Calculated properties

Crystal & Space group & System & lab value & Method & Result \\
\hline
Sb$_2$CuSn & Fm-3m, No. 225 & - & - & GGA-PBE & lowest ω$_{opt}$(Γ) (< 0 if imaginary) -32.21 cm⁻¹ \\
orthorhombic BaTiO$_3$ & - & - & refractive index = 2.395 (orthorhombic, at 589 nm, least principal value); BaTiO3 (tetragonal perovskite, P4mm): electronic permittivity = 5.3 (single crystal, ellipsometry) & GGA-PBE & lowest ω$_{opt}$(Γ) (< 0 if imaginary) -50.68 cm⁻¹; mean electronic dielectric constant ε$_∞$ 5.561; long-wavelength refractive index n$_∞$ averaged over polarisation directions 2.358 \\
FeNiCdPb & P4mm & - & - & PET-OMat-S (machine-learned potential) & lowest ω$_{opt}$(Γ) (< 0 if imaginary) 68.44 cm⁻¹ \\
wurtzite CdSe & - & - & - & GGA-PBEsol & lowest ω$_{opt}$(Γ) (< 0 if imaginary) 30.82 cm⁻¹ \\
Heusler LiAg$_2$In & - & - & - & CHGNet 0.3.0 (machine-learned potential) & lowest ω$_{opt}$(Γ) (< 0 if imaginary) 57.57 cm⁻¹ \\
PbZn2N2 & P-3m1 & - & - & GGA-PBE & lowest ω$_{opt}$(Γ) (< 0 if imaginary) -104.9 cm⁻¹ \\
Ru2Ga & P63/mmc & - & - & MACE-MPA-0 (machine-learned potential) & lowest ω$_{opt}$(Γ) (< 0 if imaginary) -83.67 cm⁻¹ \\
GeSi3 & P-4m2 & +2% biaxial strain in the (100) plane, other dimensions held & - & Tersoff (force field) & lowest ω$_{opt}$(Γ) (< 0 if imaginary) 208.7 cm⁻¹ \\
ZnSi$_2$O$_5$ & Cmcm, No. 63 & - & - & SevenNet-l3i5 (machine-learned potential) & lowest ω$_{opt}$(Γ) (< 0 if imaginary) 96.01 cm⁻¹ \\
HfSSe & P3m1, No. 156 & [1-100], [0001] shear strain component = +6.75% & - & PBE+D3(BJ) & lowest ω$_{opt}$(Γ) (< 0 if imaginary) 108.5 cm⁻¹ \\
ordered AlAs$_{0.75}$Sb$_{0.25}$ & Cm, No. 8 & - & - & GGA-PBEsol & lowest ω$_{opt}$(Γ) (< 0 if imaginary) 57.35 cm⁻¹ \\
cubic BaMoO$_3$ & - & biaxially strained by +1% in the (110) plane & - & MACE-MPA-0 (machine-learned potential) & lowest ω$_{opt}$(Γ) (< 0 if imaginary) 96.92 cm⁻¹ \\